First-principles data

PtNi2Si4 [R-3m], under 3 GPa by r²SCAN => DOS within ~0.2 eV of EF 0.252 states/eV per atom
Na2AlF5 [P4/mmm] by GGA-PBEsol => effective mass of electrons 0.59 m0
Hf2IrCo3 [R-3m] by PBEsol+SOC => DOS within ~0.2 eV of EF 1.182 states/eV per atom, largest local spin magnetic moment μ_spin 1.024 μ_B, maximum on-site orbital magnetic moment (absolute value) 0.068 μ_B
K2AlH5 [P4/mmm] by evGW0@PBEsol => calculated band-gap energy 4.85 eV
wurtzite beryllium monoxide [P6_3mc], sheared by +1.8% between the [0001] and [1-100] axes by PBEsol+D3(BJ) => calculated band-gap energy 7.44 eV [lab value: unstrained BeO (wurtzite, P63mc): band gap 10.6 eV]
Fe3Al2Ge [P-3m1], constrained to the Fe3Al2Si lattice by DFT-LDA => total magnetic moment per atom 0.16 μB per atom
Zr8AgAuIn2 [C2/m], +3% biaxial strain in (001), no Poisson relaxation by r²SCAN => lowest ω_opt(Γ) (< 0 if imaginary) 46.13 cm^-1
ZrTaMo2 [Fm-3m] by GGA-PBEsol => heat of formation -0.05 eV per atom
Zr2CrZn3 [R-3m] by PBEsol+DMFT => largest persistent d-electron local moment in the paramagnet 1.398 μ_B, maximum equal-time d-shell moment 2.536 μ_B, quasiparticle mass renormalization 1.848
Be2SnGeP4 [I-4] by SOGGA11 => calculated minimum direct energy gap 0.736 eV
perovskite YRuO3, ε_biax = +1.6% in the (010) plane by HSE => largest local spin magnetic moment μ_spin 0.699 μ_B, strain energy 6.966 meV per atom, mean in-plane normal stress in the tension-positive convention 6.078 GPa [lab value: unstrained YRuO3 (Pnma): ordered moment 0.33 μB (for Ru, 1.7 K, neutron powder diffraction)]
Ca3Zn3BiP2H3 [R3] by GGA-PBEsol => second-order elastic constant C13 26.79 GPa, second-order elastic constant C33 68.44 GPa, second-order elastic constant C44 37.31 GPa, Poisson's ratio (Hill) 0.232, aggregate compressional wave velocity VP 4.657 km s⁻¹, polycrystalline transverse sound velocity 2.752 km s⁻¹
Ir2Si [P-62m], constrained to the Pt2Si lattice by r²SCAN => mean nearest-neighbour (NN) spacing 2.411 Å, d_avg (Ir site to first-shell neighbours) 2.684 Å
infinite-layer SrCuO2 [P4/mmm], +1.5% [100] uniaxial strain by r²SCAN => V/N 13.2 Å^3/atom
Lu4InGaN6 [P2/m] by GGA-PBEsol => G_VRH 96.30 GPa, Young's modulus (Voigt–Reuss–Hill average) 246.6 GPa, Poisson's ratio (Hill) 0.280, aggregate compressional wave velocity VP 5.399 km s⁻¹, polycrystalline transverse sound velocity 2.983 km s⁻¹
TaRhNi4 [F-43m], ε_biax = -1.5% in the (001) plane by r²SCAN => lowest ω_opt(Γ) (< 0 if imaginary) 119.8 cm^-1